First-principles data

MgSb2Se4 [C2/m], temperature: 300 | HSE06+D3 | lattice thermal conductivity along c at 300 K by the Boltzmann equation in HSE06 0.97 W/(m K)
ordered AgGa0.5Al0.5S2 [I-4], temperature: 300 | HSE06 | lattice thermal conductivity along c at 300 K by the Boltzmann equation in HSE06 1.13 W/(m K)
MgHgSi2P4 [I-4], temperature: 300 | HSE06 | lattice thermal conductivity along c at 300 K by the Boltzmann equation in HSE06 7.54 W/(m K)
dolomite-type SrMg(CO3)2, temperature: 300 | HSE06 | lattice thermal conductivity along c at 300 K by the Boltzmann equation in HSE06 2.45 W/(m K)
Ca3SnTe4 [P4/mmm], temperature: 300 | HSE06 | lattice thermal conductivity along c at 300 K by the Boltzmann equation in HSE06 1.24 W/(m K)
In2AlN3 [Cmc21], temperature: 300 | HSE06 | lattice thermal conductivity along c at 300 K by the Boltzmann equation in HSE06 56.32 W/(m K)
SrMg5O6 [C2/m], temperature: 300 | HSE06 | lattice thermal conductivity along c at 300 K by the Boltzmann equation in HSE06 4.00 W/(m K)
CdInAsS [Pmn21], temperature: 300 | HSE06 | lattice thermal conductivity along c at 300 K by the Boltzmann equation in HSE06 12.61 W/(m K)
Ba3Lu4O9 [R3], temperature: 300 | HSE06 | lattice thermal conductivity along c at 300 K by the Boltzmann equation in HSE06 1.52 W/(m K)
BiGaO3 [Pcca], temperature: 300 | HSE06 | lattice thermal conductivity along c at 300 K by the Boltzmann equation in HSE06 1.68 W/(m K)
KSi3As3 [Pbam], temperature: 300 | HSE06 | lattice thermal conductivity along c at 300 K by the Boltzmann equation in HSE06 4.86 W/(m K)
CuInSiS4 [I-4], temperature: 300 | HSE06 | lattice thermal conductivity along c at 300 K by the Boltzmann equation in HSE06 9.08 W/(m K)
monoclinic copper germanium sulfide, temperature: 300 | HSE06 | lattice thermal conductivity along c at 300 K by the Boltzmann equation in HSE06 4.09 W/(m K) [measured: thermal conductivity 1.2 W/(m K) (polycrystal, 298 K)]
ThOSe (thorium oxyselenide) [P4/nmm], temperature: 300 | HSE06 | lattice thermal conductivity along c at 300 K by the Boltzmann equation in HSE06 4.79 W/(m K)
HfNF [P21/c], temperature: 300 | HSE06 | lattice thermal conductivity along c at 300 K by the Boltzmann equation in HSE06 6.34 W/(m K)
Sr3GaP3 [Cmce], temperature: 300 | HSE06 | lattice thermal conductivity along c at 300 K by the Boltzmann equation in HSE06 2.49 W/(m K)
alpha-Hg2MoO4 [C2/c], temperature: 300 | HSE06+D3 | lattice thermal conductivity along c at 300 K by the Boltzmann equation in HSE06 2.14 W/(m K)
cubic antiperovskite Ca3SnO, temperature: 300 | HSE06 | lattice thermal conductivity along c at 300 K by the Boltzmann equation in HSE06 6.25 W/(m K) [measured: Ca3SnO (Pm-3m): thermal conductivity 1.7 W/(m K) (polycrystal, doped, 290 K, four-contact measurement)]
zircon-type tantalum borate, temperature: 300 | HSE06 | lattice thermal conductivity along c at 300 K by the Boltzmann equation in HSE06 55.93 W/(m K)
PrY3S6 [P21/m], temperature: 300 | HSE06 | lattice thermal conductivity along c at 300 K by the Boltzmann equation in HSE06 3.19 W/(m K)
MgMoN2 [P63/mmc], temperature: 300 | HSE06 | lattice thermal conductivity along c at 300 K by the Boltzmann equation in HSE06 31.78 W/(m K)
Zn4TeSe3 [R3m], temperature: 300 | HSE06 | lattice thermal conductivity along c at 300 K by the Boltzmann equation in HSE06 9.37 W/(m K)
CdSb-type zinc monoarsenide, temperature: 300 | HSE06 | lattice thermal conductivity along c at 300 K by the Boltzmann equation in HSE06 3.38 W/(m K) [measured: thermal conductivity 2 W/(m K) (295 K, total conductivity measured at 2-400 K)]
wurtz-kesterite Ag2ZnSiS4, temperature: 300 | HSE06 | lattice thermal conductivity along c at 300 K by the Boltzmann equation in HSE06 0.86 W/(m K)